Computed values

[DFT (r2SCAN)] hexagonal Zn3Cu2Sc3 (P-62m, #189), mercury on the zinc site, 1-in-9 replacement: unit-cell parameter a = 6.738 Å, cell length c = 3.525 Å, doped-site bond distance d_avg, averaged over the 10 nearest neighbours = 2.916 Å, ΔV/V (per-atom volumes) = 1.272 %
[DFT (r2SCAN)] In2GaAl3As6 (P1), Tl substituting for Ga, 1 in 4: unit-cell parameter a = 4.124 Å, lattice parameter b = 8.257 Å, cell length c = 9.228 Å, doped-site bond distance d_avg, averaged over the 4 nearest neighbours = 2.677 Å, ΔV/V (per-atom volumes) = 1.159 %
[DFT (r2SCAN)] ZnTi2N MAX phase, arsenic on the nitrogen site, 1-in-8 replacement: unit-cell parameter a = 3.063 Å, cell length c = 13.41 Å, doped-site bond distance d_avg, averaged over the 6 nearest neighbours = 2.322 Å, ΔV/V (per-atom volumes) = 4.732 %
[DFT (r2SCAN)] CuZn2AlS4 (I-42m), Ge substituting for Al, 1 in 5: unit-cell parameter a = 5.358 Å, cell length c = 10.68 Å, doped-site bond distance d_avg, averaged over the 4 nearest neighbours = 2.418 Å, ΔV/V (per-atom volumes) = 1.065 %
[rev-vdW-DF2] hexagonal ordered W0.5Mo0.5O2 (P-6m2, #187), biaxially strained by +2% in the (0001) plane: unit-cell parameter a = 2.881 Å, cell length c = 9.923 Å
[DFT (r2SCAN)] hexagonal Zr5Ge4 (P6_3/mcm, #193), titanium on the zirconium site (7-fold site), 1-in-20 replacement: unit-cell parameter a = 8.299 Å, cell length c = 5.708 Å, doped-site bond distance d_avg, averaged over the 7 nearest neighbours = 2.797 Å, ΔV/V (per-atom volumes) = -0.807 %
[DFT (r2SCAN)] tetragonal Al8In (I4/mmm, #139): unit-cell parameter a = 8.746 Å, cell length c = 4.006 Å
[DFT (r2SCAN)] FrAgS (Cmcm): unit-cell parameter a = 7.253 Å, lattice parameter b = 9.057 Å, cell length c = 6.529 Å, mass density = 5.621 g cm⁻³, average nearest-neighbour interatomic distance = 2.792 Å, shortest interatomic distance = 2.366 Å
[DFT (r2SCAN)] tetragonal Ru2Ge3, silver on the ruthenium site (site 1 of 3), 6.25% Ag substitution: unit-cell parameter a = 5.777 Å, cell length c = 9.264 Å, doped-site bond distance d_avg, averaged over the 6 nearest neighbours = 2.590 Å, ΔV/V (per-atom volumes) = 1.306 %
[hybrid DFT (HSE06)] tetragonal CaCs2Cl2I2 (I4/mmm, #139), tellurium on the chlorine site, 1-in-10 replacement: unit-cell parameter a = 5.574 Å, cell length c = 19.42 Å, doped-site bond distance d_avg, averaged over the 2 nearest neighbours = 3.063 Å, ΔV/V (per-atom volumes) = 2.674 %
[DFT (r2SCAN)] orthorhombic ordered AlP0.875As0.125 (Amm2, #38), lead on the aluminum site (site 6 of 6), 1-in-16 replacement: unit-cell parameter a = 3.927 Å, lattice parameter b = 7.839 Å, cell length c = 22.20 Å, doped-site bond distance d_avg, averaged over the 4 nearest neighbours = 2.677 Å, ΔV/V (per-atom volumes) = 2.526 %
[DFT (r2SCAN)] monoclinic Bi4In2Ba3 (C2/m, #12): unit-cell parameter a = 18.01 Å, lattice parameter b = 4.911 Å, cell length c = 8.407 Å, mass density = 6.966 g cm⁻³, average nearest-neighbour interatomic distance = 3.203 Å, conventional-cell β = 108.7 degrees
[DFT (PBEsol)] tetragonal Zn2Rh2Ba (I4/mmm, #139): unit-cell parameter a = 4.480 Å, cell length c = 9.704 Å
[DFT (r2SCAN)] tetragonal CuMg4O5 (I4/mmm, #139), silver on the copper site, 1-in-5 replacement: unit-cell parameter a = 2.999 Å, cell length c = 21.03 Å, doped-site bond distance d_avg, averaged over the 6 nearest neighbours = 2.294 Å, ΔV/V (per-atom volumes) = 1.728 %
[DFT (PBEsol)] Mn3SnN (Pm-3m), S substituting for N, 1 in 7: unit-cell parameter a = 3.857 Å, doped-site bond distance d_avg, averaged over the 6 nearest neighbours = 2.083 Å, ΔV/V (per-atom volumes) = 3.223 %
[DFT (PBEsol)] tetragonal MgCs3H5 (I4/mcm, #140): unit-cell parameter a = 8.152 Å, cell length c = 12.59 Å [lab value: a = 8.402, c = 12.695 Å (diffraction)]